{"formula": "GaSn11", "sg": "Cm, No. 8", "case": "-1.6% biaxial strain in the (001) plane", "xc": "GGA-PBEsol", "cell parameter a [angstrom]": 17.90, "lattice parameter b [angstrom]": 5.515, "c [angstrom]": 6.331, "mass per unit volume [g/cm^3]": 7.406, "mean distance to the closest neighbouring atom [angstrom]": 2.937, "minimum first-shell distance around Ga [angstrom]": 2.794}
{"formula": "RbNaO8Br2", "sg": "R3m, No. 160", "xc": "PBE+D3(BJ)", "cell parameter a [angstrom]": 5.711, "c [angstrom]": 26.82, "mass per unit volume [g/cm^3]": 2.606, "mean distance to the closest neighbouring atom [angstrom]": 1.835}
{"formula": "YRh3C", "sg": "Pm-3m, No. 221", "xc": "GGA-PBEsol", "remark": "without LO-TO splitting", "maximum zone-center phonon frequency (no LO-TO splitting) [cm⁻¹]": 382}
{"formula": "CsLuC2O6", "sg": "C2/c", "case": "-1% uniaxial strain along [100]", "xc": "GGA-PBE", "remark": "doubtful", "hole effective mass (harmonic mean over directions) [m0]": 2.916}
{"formula": "BiSb3Se2Te4", "sg": "R3m, No. 160", "case": "-4.5% biaxial strain in the (0001) plane, other dimensions held", "xc": "LDA", "E(ε) − E(0) [meV per atom]": 47.88, "average in-plane normal stress (+ tensile, − compressive) [GPa]": -6.222}
{"formula": "ZrGeO4", "sg": "P21, No. 4", "xc": "GGA-PBE", "average electron effective mass [m0]": 0.53}
{"formula": "ScGe2SbTe5", "sg": "P3m1, No. 156", "xc": "HSE06", "computed minimum direct band gap [eV]": 0.654}
{"formula": "SiO2", "sg": "C2/c", "case": "-1.5% uniaxial strain along [010]", "xc": "GLLB-SC", "average electron effective mass [m0]": 0.58, "expt.": "SiO2 (amorphous): electron mass = 0.5 m_e (film, tunnelling effective mass, thermally grown thin oxide, Fowler-Nordheim tunnelling)"}
{"formula": "Zr4GeSi7", "sg": "C2", "case": "on the lattice of Ti4GeSi7", "xc": "LDA", "average DOS within approximately ±0.4 eV of the Fermi level [states/eV per atom]": 0.311}
{"formula": "ScSbS3", "case": "2D slab", "xc": "r²SCAN", "hole effective mass (harmonic mean over directions) [m0]": 0.497}
{"formula": "2H-CuInO2", "sg": "P63/mmc", "case": "+3.6% biaxial strain in the (0001) plane", "xc": "r2SCAN+D3(BJ)", "volume per atom [A^3/atom]": 14.2, "expt.": "unstrained CuInO2 (R-3m): volume = 13.60 Å³/atom (diffraction)"}
{"formula": "Cs2TiCl3Br3", "sg": "R3m", "case": "at 4.5 GPa", "xc": "GGA-PBEsol", "cell parameter a [angstrom]": 6.918, "c [angstrom]": 16.85, "mass per unit volume [g/cm^3]": 4.706, "mean distance to the closest neighbouring atom [angstrom]": 2.619, "minimum first-shell distance around Br [angstrom]": 2.482, "longest center-to-vertex distance in the Br coordination polyhedron [angstrom]": 2.482}
{"formula": "TaTi3Si3Ge", "sg": "Pmm2, No. 25", "xc": "r²SCAN", "computed E_gap [eV]": 0.00}
{"formula": "Ti3CuAl2", "sg": "P2/m, No. 10", "case": "-1% biaxial strain in the (001) plane", "xc": "GGA-PBE", "longest center-to-vertex distance in the Ti coordination polyhedron [angstrom]": 2.832, "ε_⊥ (normal to the (001) plane) [%]": 0.680}
{"formula": "MgZn6O7", "sg": "Cm, No. 8", "xc": "GGA-PBE", "computed E_gap [eV]": 0.92}
{"formula": "SnSiC2", "sg": "P63mc, No. 186", "case": "-0.75% uniaxial strain along [11-20]", "xc": "SevenNet-l3i5 (machine-learned potential)", "volume per atom [A^3/atom]": 13.2}
{"formula": "HgZn3S2Se2", "sg": "Cm, No. 8", "case": "+0.75% uniaxial strain along [100]", "xc": "HSE06@PBE", "computed E_gap [eV]": 1.37}
{"formula": "SnVGe2", "sg": "P-4m2", "xc": "vdW-DF-cx", "magnetization M [μ_B/atom]": 0.24}
{"formula": "MgZnO2", "sg": "R3m, No. 160", "case": "-1.5% biaxial strain in the (0001) plane", "xc": "GGA-PBE", "E(ε) − E(0) [meV per atom]": 4.524, "average in-plane normal stress (+ tensile, − compressive) [GPa]": -3.815}
{"formula": "α-cristobalite GeO2", "case": "-0.8% biaxial strain in the (110) plane", "xc": "GGA-PBEsol", "E(ε) − E(0) [meV per atom]": 0.481, "average in-plane normal stress (+ tensile, − compressive) [GPa]": -0.317}
{"formula": "Hf2TaNbC4", "sg": "C2/m", "xc": "r²SCAN", "volume per atom [A^3/atom]": 11.8}
{"formula": "Ga3Al3NP5", "sg": "Pmm2, No. 25", "xc": "LDA", "volume per atom [A^3/atom]": 18.4}
{"formula": "ZrPdSe4", "sg": "P2/m, No. 10", "case": "+1.2% uniaxial strain along [001]", "xc": "LDA", "volume per atom [A^3/atom]": 21.4}
{"formula": "Ti2TaVSi4", "sg": "Pmmm, No. 47", "case": "-0.75% uniaxial strain along [010]", "xc": "r²SCAN", "average DOS within approximately ±0.2 eV of the Fermi level [states/eV per atom]": 0.491, "E(ε) − E(0) [meV per atom]": 0.388, "uniaxial stress σ (positive in tension) [GPa]": -1.060}